First-principles data

formula; symmetry; system; method; remark; result; expt.
GaAl4As4Sb; Imm2, orthorhombic; -; MACE-MPA-0 (machine-learned potential); without LO-TO splitting; maximum zone-center phonon frequency (no LO-TO splitting) 343 cm^-1; -
infinite-layer YNiO2; -; -; r2SCAN; doubtful; mean atomic volume 11.5 Å³/atom; -
C18H10Cl2O2S2; P-1, triclinic; uniaxial [100] strain of -0.75%; DD-PBE0; -; calculated bandgap energy 2.92 eV; unstrained C18H10Cl2O2S2 (P-1): optical gap 2.08 eV (295 K, optical spectroscopy)
B2 HfRu; -; uniaxial [111] strain of +1.5%; BLYP; -; mean atomic volume 17.8 Å³/atom; unstrained HfRu (Pm-3m): volume 16.77 Å³/atom (diffraction)
Mn2Pt3Ni2; Cm, monoclinic; -; PBEsol; -; formation enthalpy -0.09 eV atom⁻¹; -
Ba2WO5; Pnma, orthorhombic; -; r2SCAN; doubtful; conduction-band effective mass 1.29 m0; -
Ga5H9; I4mm; at 1 GPa; PET-MAD-S 1.6+D3(BJ) (machine-learned potential); -; mean atomic volume 15.4 Å³/atom; -
C18H16N4O2; P-1, triclinic; -; optB86b-vdW; doubtful; conduction-band effective mass 5.21 m0; -
BaWSe3; Pm-3m, cubic; -; r2SCAN; -; mean atomic volume 25.5 Å³/atom; -
Li5PO5; C2/m, monoclinic; -; PBEsol; doubtful; direction-averaged hole mass mh (harmonic mean) 1.843 m0; -
C7H5Br2NO2; P-1, triclinic; -; HSE06+D3(BJ); -; "calculated minimum direct energy gap 3.842 eV; direction-averaged hole mass mh (harmonic mean) 2.914 m0"; -
Hf4PtSe6Te4; P3m1, trigonal; -; LDA; -; average DOS within approximately ±0.4 eV of the Fermi level 0.236 states/eV per atom; -
CaCu3PdZn2; Fmm2, orthorhombic; (001) plane strained biaxially by +1.6%, remaining dimensions unchanged; vdW-DF; doubtful; average DOS within approximately ±0.2 eV of the Fermi level 0.356 states/eV per atom; -
K2Li2HfS4; C2/m, monoclinic; -; PBEsol; doubtful; conduction-band effective mass 0.48 m0; -
Mn3Co4Ni5; Pmm2; -; PBEsol; -; mean atomic volume 10.5 Å³/atom; -
Sr2CaMgCu4Sb4; C2/m, monoclinic; (001) plane strained biaxially by +1%, remaining dimensions unchanged; r2SCAN; -; "average DOS within approximately ±0.4 eV of the Fermi level 0.087 states/eV per atom; strain-induced change in total energy 1.942 meV per atom; avg. in-plane stress (+ = tension) 1.282 GPa"; -
VCo3; I4/mmm, tetragonal; -; MACE-MPA-0 (machine-learned potential); without LO-TO splitting; maximum zone-center phonon frequency (no LO-TO splitting) 226 cm^-1; -
CaNiCoC2; I-4m2; -; HISS; -; bulk modulus K 153 GPa; -
MgMn4SeTe4; R3m, rhombohedral; -; PBEsol; -; calculated bandgap energy 0.00 eV; -
CsMnFeO6; P-31m; -; PET-OMat-S (machine-learned potential); "not the ground state; without LO-TO splitting"; maximum zone-center phonon frequency (no LO-TO splitting) 576 cm^-1; -
WNi3; P6_3/mmc, hexagonal; -; r2SCAN; -; formation enthalpy 0.01 eV atom⁻¹; -
TaZr3SnO10; R3m, rhombohedral; -; MACE-MPA-0 (machine-learned potential); -; bulk modulus K 183 GPa; -
WZ indium phosphide; -; shear strain of +1.5% between the [0001] and [1-100] directions; Vashishta (force field); -; "strain-induced change in total energy 0.540 meV per atom; shear stress σs 0.427 GPa"; -
Sr2HfNbSe6; P4/mmm, tetragonal; -; optB88-vdW; -; calculated bandgap energy 0.00 eV; -